Ag2HgSiS4 (I-42m); PET-OMAD-S (machine-learned potential); bulk modulus B: 65 GPa
YLa2F3At6 (Cm); PET-MAD-S 1.6+D3(BJ) (machine-learned potential); E_form: -2.53 eV per atom
BeMg2S3 (Cc); AM05+U; calculated lowest direct band-gap energy E_dir: 3.573 eV
InTaS2 (P-6m2), +1.2% uniaxial strain along [0001]; PBEsol; basal-plane ρλ: 19.19 10⁻¹⁶ Ω m²; ρλ along the c-axis: 34.00 10⁻¹⁶ Ω m²; elastic strain energy: 1.337 meV/atom; axial stress under uniaxial loading (tensile positive): 1.613 GPa
tetragonal WO3 (P4/nmm), +1.5% shear strain between [001] and [110]; HSE06 (remark: without LO-TO splitting); highest-frequency Γ mode without LO–TO splitting: 1078 cm-1
BAl3P3As (Pm); r2SCAN (remark: doubtful); electron band mass: 0.30 m_e
W2CrCN2 (C2), at 5 GPa; LDA; electronic DOS in a window of about ±0.2 eV centered on the Fermi energy: 0.605 states/eV per atom; maximum local spin moment: 0.024 μ_B
SnIrNb6 (Pm-3); optB88-vdW; electronic DOS in a window of about ±0.2 eV centered on the Fermi energy: 1.190 states/eV per atom
InLa2BaN (P4/mmm); HSE06; E_form: -0.73 eV per atom
Al2RhRu2Nb (P4mm); revTPSS; calculated band gap: 0.00 eV
YTeBr (Pmmn), +2% biaxial strain in the (001) plane; PET-MAD-S 1.6+D3(BJ) (machine-learned potential); frequency of the lowest Γ-point optical mode (negative values denote imaginary frequencies): 46.21 cm-1
CaMoO4 (Cmcm); GW (G0W0 from PBEsol); calculated lowest direct band-gap energy E_dir: 6.143 eV [lab value: CaMoO4 (tetragonal scheelite, I41/a): band gap = 3.79 eV (powder, UV-vis diffuse reflectance)]